According to r²SCAN, In3GaTe4 (Cmcm) has a volume of 32.8 A^3/atom.

According to PET-OMat-S+D3(BJ) (machine-learned potential), a sheet of WMoSe2Te2 (Pmn21) (1 layer) has a ΔHf of -0.23 eV per atom.

At the PBE level, the (11-20) facet of BeTiB (P-6m2) (9.8 Å thick layer) shows a mean nearest-neighbour (NN) spacing of 2.020 angstrom, a separation of the film's two opposite outermost atomic planes of 8.390 angstrom and a shortest interatomic distance d_min of 1.817 angstrom.

According to PBE0, the neutral Li vacancy (site 4 of 4) in Li4Co3OF8 (Cm) (48-atom host supercell) (remark: doubtful) has a total spin moment ms of the cell of 28 Bohr magnetons.

According to PBE, the neutral Ge vacancy (6-fold site) in SnGe5N8 (F-43m) (28-atom host supercell) has an average outward displacement of the defect's nearest neighbors of 0.151 angstrom and a maximum displacement of a host atom from its unrelaxed position of 0.182 angstrom.

According to r²SCAN, Ge substituting for Al (site 3 of 4) in InAl4P3As2 (Imm2) (1 in 12) has a cell length a of 3.987 angstrom, a lattice parameter b of 4.002 angstrom, a lattice parameter c of 28.13 angstrom, a ⟨dNN⟩ (dopant site, 4-fold coordination) of 2.433 angstrom and a volume change per atom of 0.309 %.

According to PBEsol, a neutral Al-on-As antisite (site 5 of 5) in In5AlPAs5 (P1) (24-atom cell, from the pure elements) (remark: doubtful) has a formation energy of 2.07 eV.

At the PBEsol level, Ge3N4 (I-43d) shows a cell length a of 6.837 angstrom.

At the SevenNet-l3i5 (machine-learned potential) level, the (11-20) facet of TiS (P-6m2) (9.8 Å thick layer) shows a surface energy σ of 1.35 J m⁻².

According to WC, a neutral F interstitial in K2PtF6 (P-3) (27-atom cell) has a total spin moment ms of the cell of 1 Bohr magnetons and a largest atomic spin magnetic moment of 0.425 Bohr magnetons.

At the PBE+D3(BJ) level, Bi substituting for Mo in 2H-MoSSe (P63mc) (1 in 8) shows a computed HOMO-LUMO energy gap ΔEHL of 0.000 eV.

At the PBE+D3(BJ) level, a 2D form of 1T-PtSSe (1 layer thick) (remark: doubtful) shows a valence band maximum below the vacuum level of 5.60 eV.

According to MACE-MPA-0 (machine-learned potential), the (11-20) facet of WC-type NbN (7.3 Å thick layer) has a surface energy σ of 2.40 J m⁻².

According to EAM (force field), the (010) facet of CoPtCu5 (Cm) (6.5 Å thick layer) has a surface energy σ of 2.12 J m⁻².

According to CHGNet 0.3.0 (machine-learned potential), the (11-20) facet of HgCdSTe (P3m1) (4.4 Å thick layer) has a surface energy σ of 0.05 J m⁻².

According to PET-OMat-S (machine-learned potential), the (010) facet of Pb6SeS5 (C2/m) (12.8 Å thick layer) has a surface energy σ of 0.29 J m⁻².

At the HSE06@PBE level, a sheet of InGaS2 (R3m) (2 layers) (remark: doubtful) shows a conduction band minimum below the vacuum level of 4.62 eV.

According to r²SCAN, In substituting for Ti in ThTi2O6 (C2/c) (25% In) has a cell length a of 10.92 angstrom, a lattice parameter b of 8.694 angstrom, a lattice parameter c of 5.290 angstrom, a ⟨dNN⟩ (dopant site, 6-fold coordination) of 2.147 angstrom and a volume change per atom of 3.587 %.

At the PBEsol level, Fe2PtPd (Pmmm) shows a density of states within about 0.2 eV of the Fermi energy of 0.639 states/eV per atom, a degree of spin polarisation around EF of -46.06 %, a largest atomic spin magnetic moment of 2.950 Bohr magnetons, a Voigt–Reuss–Hill shear modulus of 99.39 GPa, a polycrystalline Young's modulus (Hill) of 257.9 GPa and a ν_VRH of 0.297.

According to PBE0@PBE, monoclinic HfO2 has a computed smallest direct gap of 6.672 eV. Measurements on it find a smallest direct gap of 5.61 eV (monoclinic, powder, 300 K, diffuse reflectance).

According to PBE+D3(BJ), GeSSe (P3m1) has a cell length a of 3.502 angstrom and a lattice parameter c of 11.72 angstrom.

At the revTPSS level, Zn2SSe (P3m1) (remark: doubtful: it includes the strain energy of another functional's geometry) shows a ΔHf of -0.67 eV per atom.

According to r²SCAN+SOC, the (010) facet of Ta2Mo2AsP3 (Cm) (5.0 Å thick layer) has a density of states within about 0.2 eV of the Fermi energy of 0.723 states/eV per atom.

At the PBEsol level, a neutral Mo vacancy in NbMo (Cmmm) (under -1.5% of biaxial strain in the (100) plane, 32-atom cell) shows an average outward displacement of the defect's nearest neighbors of -0.031 angstrom and a maximum displacement of a host atom from its unrelaxed position of 0.070 angstrom.

At the MACE-MPA-0 (machine-learned potential) level, the neutral P self-interstitial in CsMn2P2 (I4/mmm) (25-atom host supercell, chemical potentials taken from the elemental phases) shows a formation energy of 0.77 eV.

According to PBE, Ga incorporated on the In sublattice in epsilon-Au3In (dopant: Ga, 25%) (remark: doubtful) has a density of states within about 0.4 eV of the Fermi energy of 0.323 states/eV per atom.

According to r²SCAN, Sb incorporated on the Sn sublattice in Cd2Sn2GeO8 (P-1) (sublattice concentration 1/4) has a computed largest spacing between adjacent energy levels near the Fermi level of 1.135 eV and a computed HOMO-LUMO energy gap ΔEHL of 0.000 eV.

According to PBEsol, Si incorporated on the Hf sublattice (site 2 of 2) in Hf3ZrO8 (P-4m2) (dopant: Si, 16.7%) has a cell length a of 3.547 angstrom, a lattice parameter c of 10.22 angstrom, a ⟨dNN⟩ (dopant site, 4-fold coordination) of 1.678 angstrom and a volume change per atom of -2.504 %.

At the PBE level, the (010) facet of ZrPtSi2 (Pmn21) (11.5 Å thick layer) shows a workfunction of 3.72 eV.

At the revPBE level, Na2Li2SeS3 (P3m1) shows a volume of 21.8 A^3/atom.

At the PBE level, a sheet of WS2 (P63/mmc) (4 layers) shows a conduction band minimum below the vacuum level of 3.88 eV. Experimentally, WS2 (R3m) has an electron affinity of 3.62 eV (film, 1 layer, inverse photoemission with UPS).

According to vdW-DF-cx, a sheet of TlAlBr4 (C2/m) (2 layers) (remark: doubtful) has a harmonic mean of the directional hole effective masses of 0.726 mₑ.